Within r2SCAN+rVV10, the (100) surface of Co2ZrGe2 [I4/mmm] (5.7 Å film) is found to have a density of states within about 0.2 eV of the Fermi energy of 0.948 states/eV per atom.
Neutral Sb_{As} (site 1 of 3) in In6P2As3Sb [#1] (supercell size: 24 atoms, reference: pure elements) was studied in PET-OMat-S+D3(BJ) (machine-learned potential), where its E_form equals 0.45 eV.
Within HSE12, a thin film exposing the (100) face of Ir2CoNi intermetallic (with a thickness of about 7 Å) is found to have a computed energy band gap of 0.00 eV.
W_{Sn} in Sn2TiO4 (tin titanium oxide) [#135] (1 out of 8) was studied in DD-RSH-CAM (remark: doubtful: the moment doesn't fit the electron count, so bands are partly filled on this k-mesh), where its computed largest energy gap near the Fermi level equals 0.347 eV, its computed energy gap between occupied and unoccupied states equals 0.000 eV, its total spin moment per cell equals 1 μB and its highest spin moment of any atom equals 0.546 μB. In experiments on Sn2TiO4 (P42/mbc), the optical gap is 1.5 eV (roughly, the onset of the photovoltage, at an unstated temperature, by surface photovoltage spectroscopy, on a powder).
A (001)-oriented surface of Ag2In intermetallic [#63] (12.0-Å-thick slab) was studied in DFT-LDA, where its density of states within about 0.2 eV of the Fermi energy equals 0.295 states/eV per atom.
A two-dimensional (2D) nanosheet of VTeSe4 [#12] (2-layer) was studied in rVV10, where its cleavage energy equals 0.42 J/m².
Within revTPSS, MoIr3 intermetallic [#194] (remark: doubtful: it includes the strain energy of another functional's geometry) is found to have an E_form of -0.34 eV atom⁻¹.
Vanadium replacing W in WOCl4 [#79] (1 out of 5) was studied in MS0 (remark: doubtful: it includes the strain energy of another functional's geometry), where its energy of substitution equals 0.75 eV.
Within DFT (PBEsol), the (11-20) surface of HfZr2TiN4 [P3m1] (7.7 Å film) is found to have a work function Φ of 3.80 eV.
F_{O} (site 2 of 2) in NaFeO2 (sodium iron oxide) [#7] (1 out of 16) was studied in r2SCAN+rVV10 (remark: doubtful: it includes the strain energy of another functional's geometry), where its energy of substitution equals -0.16 eV.
Within DFT-LDA, the (100) surface of MgMnCu2S4 [I-42m] (5.3 Å film) is found to have a net magnetic moment μ of 0.38 Bohr magnetons per atom.
Within DFT (PBEsol), Co7Ge3 (cobalt germanide) [#12] is found to have a net magnetic moment μ of 0.39 Bohr magnetons per atom.